Experimentally, CdS (F-43m) has a highest zone-centre phonon of 246 cm⁻¹ (film, 4.1 nm, 100 K, in situ resonant Raman).
Q: What does CHGNet 0.3.0 (machine-learned potential) give for CdS (P63mc) (remark: without LO-TO splitting)?
A: The highest zone-center phonon is 238 cm⁻¹.

Q: What does rSCAN give for Tl8SeS4Te3 (Cmm2, no. 35) (remark: doubtful: so small a gap may close between the k-points)?
A: The calculated band gap is 0.0 eV.

When Si (Fd-3m) is measured, the volume is 20.02 Å³/atom (298 K, diffraction).
Q: What does PBEsol give for simple cubic Si?
A: The volume is 16 Å³ per atom.

Q: What does PET-MAD-S 1.6 (machine-learned potential) give for InBPAs (P-4m2, no. 115) (remark: without LO-TO splitting)?
A: The highest zone-center phonon is 651 cm⁻¹.

Q: What does HSE03 give for Na2LiInP2 (P-4m2, no. 115)?
A: The calculated smallest direct gap is 1.002 eV.

Q: What does r2SCAN+rVV10+SOC give for Sn3PbSeS3 (P4/mmm, no. 123)?
A: The calculated band gap is 0.0 eV.

Q: What does HSE06 give for Ge2TeSe (Pmc21) (+2.4% biaxial strain in the (001) plane, other dimensions held)?
A: The calculated band gap is 1.1 eV.

Q: What does PET-MAD-S 1.6 (machine-learned potential) give for Li2TaNbO6 (R-3, no. 148) (biaxial ε∥ = +1%, (0001) plane)?
A: The volume is 11 Å³ per atom.

Task: estimate the PBE result for MgPdGa6 (P4/mmm, no. 123).
Answer: density 6.013 g/cm³, mean distance to the nearest neighbour 2.643 Å, lattice constant a 4.055 Å, lattice constant c 9.223 Å and mean distance from the Mg site to its 16 nearest neighbours 3.359 Å

Q: What does LDA give for Sc3LaB (Pm-3m)?
A: The volume is 21 Å³ per atom.

Q: What does PBE give for Hg4SeTe3 (P-4m2)?
A: The bulk modulus is 36 GPa.

Q: What does WC give for Ga3Al3N3As2P (P31m) (-1.2% biaxial strain in the (0001) plane)?
A: The calculated band gap is 0.0 eV.